DFT results

With r²SCAN, we obtain for LaCo4Zn (space group Cmmm) a maximum local magnetic moment of 1.84 μ_B, a net magnetization of 0.00 T, a magnitude of the spin polarization at the Fermi level of 0.00 % and an energy gain of the FM state over the most stable alternative spin configuration of -6 meV per magnetic atom. Calculations on CuMnS2 (space group Cm, no. 8) with r²SCAN yield a maximum local magnetic moment of 3.84 μ_B, a net magnetization of 0.67 T, a magnitude of the spin polarization at the Fermi level of 100 % and an energy gain of the FM state over the most stable alternative spin configuration of 13 meV per magnetic atom. Calculations on NaCa2CoN3 (space group Cmcm, no. 63) with r²SCAN yield a maximum local magnetic moment of 1.66 μ_B, a net magnetization of 0.00 T and an energy gain of the FM state over the most stable alternative spin configuration of -23 meV per magnetic atom. With r²SCAN, we obtain for Mg7VO8 (space group Fm-3m, no. 225) a maximum local magnetic moment of 2.21 μ_B, a net magnetization of 0.00 T and an energy gain of the FM state over the most stable alternative spin configuration of -4 meV per magnetic atom. With r²SCAN, we obtain for MnTi2O6 (space group P2_1/c, no. 14) a maximum local magnetic moment of 2.43 μ_B, a net magnetization of 0.00 T and an energy gain of the FM state over the most stable alternative spin configuration of -13 meV per magnetic atom. Calculations on Sr9Fe5WO21 (space group C2/m, no. 12) with r²SCAN+U (remark: the magnetic order is undecided) yield a maximum local magnetic moment of 3.84 μ_B, a net magnetization of 0.30 T, a magnitude of the spin polarization at the Fermi level of 100 % and an energy gain of the FM state over the most stable alternative spin configuration of -42 meV per magnetic atom. With r²SCAN, we obtain for Sc5ZrC4 (space group C2/m, no. 12) a maximum local magnetic moment of 0.09 μ_B, a net magnetization of 0.08 T and a magnitude of the spin polarization at the Fermi level of 33 %. Calculations on NiPd2Pt2 (space group I4/mmm) with r²SCAN yield a maximum local magnetic moment of 1.11 μ_B, a net magnetization of 0.37 T, a magnitude of the spin polarization at the Fermi level of 45 % and an energy gain of the FM state over the most stable alternative spin configuration of 11 meV per magnetic atom. Calculations on SmFeC2 (space group Amm2, no. 38) with r²SCAN (remark: 4f moments left out) yield a maximum local magnetic moment of 1.89 μ_B, a net magnetization of 0.00 T, a magnitude of the spin polarization at the Fermi level of 0.00 % and an energy gain of the FM state over the most stable alternative spin configuration of -78 meV per magnetic atom. With r²SCAN, we obtain for Ti3VGa4 (space group Pmma) a maximum local magnetic moment of 1.26 μ_B, a net magnetization of 0.00 T, a magnitude of the spin polarization at the Fermi level of 0.00 % and an energy gain of the FM state over the most stable alternative spin configuration of -64 meV per magnetic atom. With r²SCAN, we obtain for Sr4Ca2Mn2TiGe3O18 (space group P-3, no. 147) a maximum local magnetic moment of 2.43 μ_B, a net magnetization of 0.00 T and an energy gain of the FM state over the most stable alternative spin configuration of -13 meV per magnetic atom. Calculations on AlCrO3 (space group R3c, no. 161) with HSE yield a maximum local magnetic moment of 2.47 μ_B, a net magnetization of 0.77 T and an energy gain of the FM state over the most stable alternative spin configuration of 6 meV per magnetic atom. With r²SCAN, we obtain for Th2Co3 (space group Cmce) a maximum local magnetic moment of 1.47 μ_B, a net magnetization of 0.00 T, a magnitude of the spin polarization at the Fermi level of 0.00 % and an energy gain of the FM state over the most stable alternative spin configuration of -28 meV per magnetic atom. With r²SCAN+rVV10, we obtain for ZrNb2S7 (space group P2_1/m, no. 11) (remark: the magnetic order is undecided) a maximum local magnetic moment of 0.42 μ_B, a net magnetization of 0.09 T, a magnitude of the spin polarization at the Fermi level of 59 % and an energy gain of the FM state over the most stable alternative spin configuration of 0.0 meV per magnetic atom. Calculations on LiTi5O8 (space group C2/m, no. 12) with r²SCAN (remark: the magnetic order is undecided) yield a maximum local magnetic moment of 0.44 μ_B, a net magnetization of 0.10 T and a magnitude of the spin polarization at the Fermi level of 51 %. Calculations on Co8Se3S13 (space group R3, no. 146) with r²SCAN yield a maximum local magnetic moment of 1.11 μ_B, a net magnetization of 0.27 T, a magnitude of the spin polarization at the Fermi level of 100 % and an energy gain of the FM state over the most stable alternative spin configuration of 38 meV per magnetic atom. Calculations on BaMn2Bi2 (space group P-3m1, no. 164) with r²SCAN+rVV10 yield a maximum local magnetic moment of 4.35 μ_B, a net magnetization of 0.00 T and an energy gain of the FM state over the most stable alternative spin configuration of -182 meV per magnetic atom. When BaMn2Bi2 (ThCr2Si2-type, I4/mmm) is measured, the ordered moment is 3.83 μB (single crystal, for Mn, 4 K, single-crystal neutron diffraction). Calculations on alpha-nickel molybdate with r²SCAN+U+rVV10 (remark: the magnetic order is undecided) yield a maximum local magnetic moment of 1.69 μ_B, a net magnetization of 0.32 T and an energy gain of the FM state over the most stable alternative spin configuration of 0.0 meV per magnetic atom. Experiment gives it an ordered moment of 1.62 μB (for Ni, 1.5 K, neutron powder diffraction). With SCAN, we obtain for Hg2Pt2O7 (space group Fd-3m) (remark: the magnetic order is undecided) a maximum local magnetic moment of 0.13 μ_B, a net magnetization of 0.04 T, a magnitude of the spin polarization at the Fermi level of 6 % and an energy gain of the FM state over the most stable alternative spin configuration of 1 meV per magnetic atom. Calculations on GdBi23Cu8O48 (space group C2) with r²SCAN+U (remark: the magnetic order is undecided) yield a maximum local magnetic moment of 6.86 μ_B, a net magnetization of 0.07 T and an energy gain of the FM state over the most stable alternative spin configuration of 0.0 meV per magnetic atom. With r²SCAN, we obtain for CsBaMnCrN4 (space group Pbcm, no. 57) (remark: the magnetic order is undecided) a maximum local magnetic moment of 1.17 μ_B, a net magnetization of 0.04 T, a magnitude of the spin polarization at the Fermi level of 43 % and an energy gain of the FM state over the most stable alternative spin configuration of -141 meV per magnetic atom. Calculations on Hf4B2Te (space group P6_3/mmc, no. 194) with r²SCAN yield a maximum local magnetic moment of 0.08 μ_B, a net magnetization of 0.00 T and a magnitude of the spin polarization at the Fermi level of 0.00 %. Calculations on RbTl3Cr2V2Cl10F2 (space group P1, no. 1) with r²SCAN (remark: the magnetic order is undecided) yield a maximum local magnetic moment of 3.33 μ_B, a net magnetization of 0.00 T and an energy gain of the FM state over the most stable alternative spin configuration of -90 meV per magnetic atom. Calculations on Co6Ta2Mo2O17 (space group R32) with r²SCAN+U+rVV10 yield a maximum local magnetic moment of 2.61 μ_B, a net magnetization of 0.00 T and an energy gain of the FM state over the most stable alternative spin configuration of -5 meV per magnetic atom.